compound & space group & case & experimental value & method & remark & result \\
\hline
FeB-type TiSi & Pnma & neutral O interstitial, 32-atom cell & - & PBEsol & - & electronic DOS in a window of about ±0.4 eV centered on the Fermi energy 0.452 states/eV per atom \\
H2FeO2 & P-3m1 & sheet, 2 layers & - & LDA+U & doubtful: the run may have ended in a false, metastable or unconverged electronic or spin state & work function φ 1.74 eV \\
zinc-blende AlP & F-43m & (110) surface, 7.7 Å film & - & r²SCAN & doubtful: it includes the strain energy of another functional's geometry & surface formation energy 1.04 J/m^2 \\
Mo2Se3Te & P3m1 & neutral Mo-on-Se antisite (site 1 of 3), 24-atom cell & - & rev-vdW-DF2 & - & average outward breathing displacement of the defect's nearest neighbours -0.081 Å; largest displacement of a host atom 0.081 Å \\
TiNbN2 & P-6m2 & (11-20) face, thickness t = 4.4 Å & - & r²SCAN & - & electronic DOS in a window of about ±0.2 eV centered on the Fermi energy 0.531 states/eV per atom \\
SnPtS4 & P2/m & 2D slab, 1-layer & - & PET-OMAD-S+D3(BJ) (machine-learned potential) & - & cleavage energy 0.65 J/m^2 \\
beta-SrSi2 & I41/amd & (110) surface, 4.7 Å film & bulk SrSi2 (P4132): band gap = 0.04 eV (infrared optical conductivity) & PBE & - & calculated bandgap energy 0.00 eV \\
2H-GeC & - & - & - & HSE06@PBE & - & calculated bandgap energy 3.23 eV \\